| Crystal | Symmetry | Case | Theory | Remark | Result | experimental value |
|---|---|---|---|---|---|---|
| CdSnGeZnSe4 | Pm | - | DFT (r2SCAN) | without LO-TO splitting | highest optical phonon frequency at Γ 237 1/cm | - |
| Ti<sub>2</sub>TaPb | P4/mmm | - | DFT (LDA) | - | electronic density of states near the Fermi level (within about 0.2 eV) 0.693 states/eV per atom; average v<sub>F</sub> 3.597 10⁵ m/s | - |
| ZrReS<sub>2</sub>Te<sub>2</sub> | P3m1 | - | rev-vdW-DF2 | - | atomic volume 24.1 Å3/atom | - |
| ScTlS2 | R-3m | - | vdW-DF3-opt1 | - | theoretical energy gap 0.71 eV | ScTlS2 (P63/mmc): band gap 1.51 eV (optical) |
| MgScIrGe | F-43m | - | DFT-PBEsol | - | formation enthalpy -0.55 eV per atom | - |
| ZnAl<sub>2</sub>Se<sub>2</sub>S<sub>2</sub> | P2 | - | PET-OMat-S (machine-learned potential) | - | shear modulus (VRH average) 29.51 GPa; aggregate Young's modulus Y (VRH) 73.56 GPa; highest Γ-point phonon frequency of the simulation cell 438.0 1/cm; mixing enthalpy with respect to P-42m ZnAl<sub>2</sub>Se<sub>4</sub> and P-42m ZnAl<sub>2</sub>S<sub>4</sub> 5.328 meV/atom; ν<sub>VRH</sub> 0.246; isotropic aggregate V<sub>P</sub> 4.966 km/s | - |
| Y<sub>3</sub>Ir<sub>2</sub>Au | P4/mmm | - | TM | - | formation enthalpy -0.73 eV per atom | - |
| MgAuSb | F-43m | - | hybrid DFT (HSE06) | - | theoretical energy gap 0.00 eV | - |
| C15 LaCo<sub>2</sub> | - | - | optPBE-vdW | doubtful | minimum optical phonon frequency ω<sub>min</sub> at the Γ point (imaginary modes negative) 84.33 1/cm | - |
| Cd4PbTe5 | R3m | - | hybrid DFT (HSE06) | - | density 5.723 g/cm^3; ⟨d<sub>NN</sub>⟩ 2.869 Å; lattice parameter along the a axis 4.660 Å; unit-cell edge length c 59.93 Å; ⟨d<sub>NN</sub>⟩ (Pb site, 4-fold coordination) 3.146 Å | - |
| Cd<sub>4</sub>MgS<sub>5</sub> | R3m | - | DFT (r2SCAN) | - | formation enthalpy -0.99 eV per atom | - |
| Zr<sub>2</sub>AgAl | I4/mmm | at the lattice parameters of Zr<sub>2</sub>ZnAl | DFT (r2SCAN) | - | ⟨d<sub>NN</sub>⟩ 2.950 Å; ⟨d<sub>NN</sub>⟩ (Ag site, 12-fold coordination) 2.988 Å | - |